Formula	Space group	System	Functional	Remark	Result	expt.
ScNiNO	Pmmm	neutral point defect V_O, 32-atom simulation cell, with respect to the elemental phases	DFT-HSE06	doubtful: it includes the strain energy of another functional's geometry	defect formation energy 4.48 eV	-
BaWO4	C2/c	point defect Zn_W, 1/4 substitution	r2SCAN+rVV10	-	total spin magnetic moment of the cell 4 μ_B; maximum local spin moment 0.836 μ_B	-
Ti4FePd3	P4/mmm	(110)-oriented surface, d_slab = 10.0 Å	DFT-r2SCAN	-	electronic DOS in a window of about ±0.2 eV centered on the Fermi energy 0.966 states/eV per atom	-
Pt2Pd	I4/mmm	point defect Ga_Pt, 1/18 substitution	DFT-PBEsol	-	electronic DOS in a window of about ±0.4 eV centered on the Fermi energy 1.356 states/eV per atom	-
IrRhAl4	-	(010) film, about 7 Å thick (on the ordered crystal's own axes), with Co for the outermost Al	DFT-PBEsol	-	net spin moment 0.62 μB per atom	-
MgNbCo2	Fm-3m	(110)-oriented surface, d_slab = 6.3 Å	DFT-PBEsol	-	electronic DOS in a window of about ±0.2 eV centered on the Fermi energy 0.835 states/eV per atom; maximum local spin moment 0.000 μ_B	-
Sc3HfCu2	P4/mmm	-	N12	-	electronic DOS in a window of about ±0.4 eV centered on the Fermi energy 1.094 states/eV per atom	-
alpha-MoO3	-	-	mBEEF	-	computed max. energy gap near EF 2.306 eV; computed gap between the highest occupied and lowest unoccupied levels 2.306 eV	band gap 3.2 eV (orthorhombic alpha-MoO3)